First-principles data

a single S adatom on Ta(100) by transition-state theory on PBEsol with r2SCAN+rVV10's prefactor (remark: the same calculation in r2SCAN+rVV10 missed its lab check on barriers) → single-path hopping rate in the most favourable direction at 25 °C 4.7e-13 s⁻¹, single-path hopping rate in the most favourable direction at 100 °C 5.3e-08 s⁻¹, single-path hopping rate in the most favourable direction at 250 °C 0.031 s⁻¹, single-path hopping rate in the most favourable direction at 400 °C 49 s⁻¹
amorphous InGaZn4O7 with an amorphous HfO2 overlayer, Ga atom (bonded to 3 O at 1.84 to 1.97 Å; 1.5 Å from the defect's centre; 3.8 Å into the amorphous InGaZn4O7 from the interface) at an O vacancy (charge 0; 2.7 Å into the amorphous InGaZn4O7 from the interface) in a stack by HSE06 ΔSCF (remark: atoms' shifts narrowly missed their lab check; one small model of the interface) → Ga 2p binding energy shift with respect to the same atom without the defect -0.35 eV
amorphous In-Ga-Zn oxide (In:Ga:Zn = 2:1:1), O atom (of those within 4 Å) whose 1s level changes most at an O vacancy (charge 0) by DFT (r2SCAN) (remark: such values missed their lab check; a learned potential made the glass; some sites may ionize in a larger cell; some sites include a lasting rearrangement of the glass) → ¹⁷O C_Q magnitude (mean of 33 sites) 3.20 MHz, smallest magnitude of C_Q = e²qQ/h for ¹⁷O among 33 sites 1.72 MHz, largest absolute ¹⁷O quadrupole coupling constant C_Q among 33 sites 5.88 MHz, 1σ spread in the magnitude of C_Q(¹⁷O) across 33 sites 1.18 MHz, mean magnitude of the nuclear quadrupole coupling constant C_Q of ¹⁷O over the 6 sites bonded to 2 In, 1 Ga and 1 Zn 2.88 MHz
surface reaction BH3* → BH2* + H* over Ru(0001) at a Me-amd coverage of 3.1 per nm², 1.59 nm² cell, Me-amd: N,N'-dimethylacetamidinate by RPBE//rev-vdW-DF2 → forward barrier Ea,fwd, referenced to the adsorbed reactant 0.21 eV, activation energy of the reverse reaction from the separately adsorbed products 0.20 eV
Ta4N3 (I4/mmm), Zn migration by the interstitial mechanism, vacancy-ordered rock-salt structure by PBEsol on r2SCAN geometries (remark: not checked against measurements; a lower path may be missing) → in-plane migration barrier, (001) plane 4.32 eV, upper-bound activation energy for migration in three dimensions 4.88 eV, formation energy of the highest transition state for Zn migration, referenced to bulk Zn 8.46 eV
NbAl3 (#139), K on the Al site, lowest of the nonequivalent sites, elemental-reference or zero-vacancy-energy bounds for the rich limits, equilibrium with other compounds disregarded by PBEsol on r2SCAN geometries (remark: not checked against measurements) → solution energy of K under Nb-rich conditions, relative to bulk K 4.62 eV, solution energy of K under Al-rich conditions, relative to bulk K 5.19 eV
α-quartz SiO2(10-10) with 7.6 vicinal silanols per nm², etch step (*O)3Si(OH) + HF(g) + H2O(g) → (*O)2SiF(OH) + *OH + H2O(g) (HF breaking the Si-O back bond, with H2O as the proton's relay), 1.31 nm² cell by r2SCAN+rVV10 (remark: not checked against measurements) → total binding energy of the two coadsorbed reactants relative to the free molecules and surface (negative if bound) -1.47 eV, energy of the separated products relative to the separated reactants 0.17 eV, ΔEr for the most favorable site identified (isolated reactants → isolated products) -0.46 eV, reaction energy before product desorption (relative to isolated reactants) -0.37 eV
Al2O3-covered Si(001), O atom (bonded to 3 Al at 1.79 to 1.94 Å; 6.4 Å from the defect's centre; 2.8 Å into the amorphous Al2O3 from the interface) at an O vacancy with added 2 H (charge 0; 0.2 Å into the Si from the interface) in a stack by r2SCAN ΔSCF on HSE06 geometries (remark: atoms' shifts narrowly missed their lab check; one small model of the interface; includes a wider rearrangement of the stack) → O 1s binding energy shift with respect to the same atom without the defect 0.07 eV
baddeleyite (ZrO2), Co on the Zr site, -1 charge state, S = 2, near-C1 symmetry by hybrid DFT (HSE06) → N↑ − N↓ summed over all Co atoms 3.20 electrons, N↑ − N↓ summed over all O atoms 0.78 electrons, N↑ − N↓ summed over all Zr atoms 0.02 electrons
amorphous indium gallium zinc oxide with an atomic ratio of In:Ga:Zn = 2:1:3, O atom (bonded to 3 In and 1 Zn; to 2 In and 2 Zn without the defect; 3.85 Å from the defect) at interstitial H (charge -1; as H on metal; nearest metals Zn at 1.7 Å, Zn at 1.8 Å, Zn at 1.9 Å, Ga at 3.5 Å and In at 3.5 Å) by DFT (r2SCAN) (remark: such values missed their lab check; a learned potential made the glass; usually not the lowest form at this charge; includes a lasting rearrangement of the glass) → nuclear quadrupole coupling constant C_Q of ¹⁷O -2.51 MHz, ηQ 0.46
Sc3OsC4 (Immm) by RPBE (remark: the lattice has imaginary phonons at 295 K in one or more functionals) → unit-cell edge length a 3.3875 angstrom, length of lattice vector b 4.4988 angstrom, length of lattice vector c 12.4575 angstrom; vs experiment: a = 3.327, b = 4.479, c = 12.357 Å (293 K, diffraction, on the paper's own axes)
amorphous indium gallium zinc oxide with an atomic ratio of In:Ga:Zn = 1:3:6, O atom (neighbours Ga at 1.87 Å (which has 4 O), Zn at 1.99 Å (4 O), Zn at 2.02 Å (4 O), Zn at 2.26 Å (3 O); 3.45 Å from the defect) at an O vacancy (charge 0; the missing O was bonded to 4 Zn; nearest metals Zn at 1.6 Å, Zn at 1.8 Å, Zn at 1.8 Å, Zn at 2.9 Å and Zn at 3.1 Å) by r2SCAN with a full core hole (remark: such values missed their lab check; a learned potential made the glass) → O K-edge XAS onset shift vs. the same atom in the defect-free structure -0.32 eV, centre-of-gravity shift of the O K-edge absorption spectrum with respect to the same atom in the defect-free cell -0.10 eV